Calculated properties

| Compound | Symmetry | System | Method | Remark | Result | experimental value |
|---|---|---|---|---|---|---|
| Zr2N | P42/mnm | - | DFT-PBEsol | - | net magnetization 0.00 Bohr magnetons per atom | - |
| AgSe2 | Pa-3, No. 205 | (201) surface | DFT-r2SCAN | - | surface energy γ 0.37 J/m^2 | - |
| La17Sc6SbO36 | P1, No. 1 | (-111) surface | DFT-r2SCAN | - | surface energy γ 1.03 J/m^2 | - |
| smithite (AgAsS2) | C2/c, No. 15 | - | DFT-HSE06 | - | calculated band gap 2.29 eV | band gap = 1.95 eV (powder, diffuse reflectance absorption edge) |
| strontianite (strontium carbonate) | - | (101) surface | band alignment in G0W0 (on r2SCAN's bands) | about 0.5 eV more on a face of like energy | G0W0 ionization potential of the most stable surface 7.89 eV; depth of the G0W0 conduction band minimum below the vacuum level at the most stable surface -0.31 eV | - |
| ordered TiGe1.5Si0.5 | Pmma, No. 51 | - | DFT-r2SCAN | - | cell volume per atom 15.6 Å³/atom | - |
| Cu2HgGeTeS3 | Cm, No. 8 | - | DFT-HSE06 | - | net magnetization 0.00 Bohr magnetons per atom | - |
| Sc16ZrGe15O56 | R-3m, No. 166 | - | DFT-r2SCAN | - | formation energy from the elements -2.81 eV/atom | - |
| langasite-type CTGS | - | (10-10) surface | DFT-r2SCAN | - | surface energy γ 1.03 J/m^2 | - |
| V18Cr18Ge18C17 | P-3m1 | no spin | DFT-r2SCAN | - | cell volume per atom 11.4 Å³/atom | - |
| NbPd6Au5 | Cmmm | - | DFT-r2SCAN | - | formation energy from the elements -0.24 eV/atom | - |
| La27Ir17Au | P1, No. 1 | (001) surface | DFT-r2SCAN | - | surface energy γ 0.84 J/m^2 | - |
| Ti4TaV | C2/m | (20-1) surface | DFT-r2SCAN | - | surface energy γ 2.03 J/m^2 | - |
| Tl5Hg2I4Br5 | I4/mcm, No. 140 | - | r2SCAN+rVV10 | - | mass per unit volume 7.02 g cm⁻³; energy above the convex hull of competing phases -3 meV atom⁻¹; crystal binding energy relative to isolated atoms 2.38 eV/atom | - |
| Mg3BeTe4 | P-43m, No. 215 | - | DFT-r2SCAN | - | cell volume per atom 30.7 Å³/atom | - |
| In7AlSb8 | F-43m | interstitial N | the study of a defect (r2SCAN+rVV10, against HSE06's band edges) | - | ΔEf of the defect at midgap under optimal growth conditions for its formation 4.82 eV; energy to form the interstitial from its elemental reservoir at a mid-gap Fermi level 1.94 eV | - |